Simulation summary

DFT-r2SCAN predicts that SrInRhO4 (P21/m) has a calculated E_g of 2.13 eV.

DFT-HSE06 gives NaLi3Hg2O4 (C222, #21) a calculated E_g of 4.14 eV.

r²SCAN+U gives CuFeRh2O5 (Cmc21) a calculated E_g of 1.20 eV.

DFT-HSE06 predicts that LiOH·H2O (C2/m) has a calculated E_g of 6.80 eV.

HSE06 with spin-orbit coupling gives CuInSnGeAs4 (I-4) a calculated E_g of 0.25 eV.

DD-r²SCANH with spin-orbit coupling gives OsSbSe (P21/c) a calculated E_g of 1.43 eV.

DFT-HSE06 predicts that CF4 phase II has a calculated E_g of 11.81 eV.

DFT-HSE06 predicts that Be2SiON2 (Cmc2_1, #36) has a calculated E_g of 7.12 eV.

r²SCAN+rVV10 predicts that La2ZnO4 (P2_12_12_1, #19) (ISPIN = 1) has a calculated E_g of 3.47 eV.

r²SCAN+U+rVV10 gives Sn2VO5 (P2_1/c, #14) a calculated E_g of 0.78 eV.

DFT-HSE06 predicts that Cu2MgSiTeSe3 (Cm, #8) has a calculated E_g of 1.78 eV.

DFT-HSE06 gives Pb3Os2O8 (P2, #3) a calculated E_g of 0.76 eV.

DFT-HSE06 predicts that Rb2BaTe2O8 (R-3m) has a calculated E_g of 4.73 eV.

DFT-r2SCAN predicts that MnFe2GaN4 (I-4, #82) has a calculated E_g of 0.00 eV.

DFT-r2SCAN gives TiCo2H6 (Immm, #71) a calculated E_g of 0.00 eV.

HSE06+D3 gives PtGa2SiS6 (P4_2/m, #84) a calculated E_g of 2.18 eV.

DFT-HSE06 gives Mn5O8 (C2/m, #12) a calculated E_g of 2.66 eV.

DFT-r2SCAN gives GaTiPN4 (I-4, #82) a calculated E_g of 2.42 eV.

HSEsol predicts that Cu4HgS3 (Amm2) has a calculated E_g of 0.92 eV.

r²SCAN+rVV10 predicts that Co2NbMoS6 (R-3m, #166) has a calculated E_g of 0.00 eV.

DD-RSH-CAM predicts that MgCN2 (C2/m) has a calculated E_g of 6.25 eV.

DFT-HSE06 gives ilmenite-type TiSnO3 (R-3, #148) a calculated E_g of 1.89 eV. As measured, TiSnO3 (R-3) has a band gap of 1.82 eV (powder, diffuse reflectance).

r²SCAN+U gives NaMn2O3 (P-31m, #162) a calculated E_g of 0.33 eV.

DFT-HSE06 predicts that Ca5CdNiSe7 (R3m, #160) has a calculated E_g of 2.16 eV.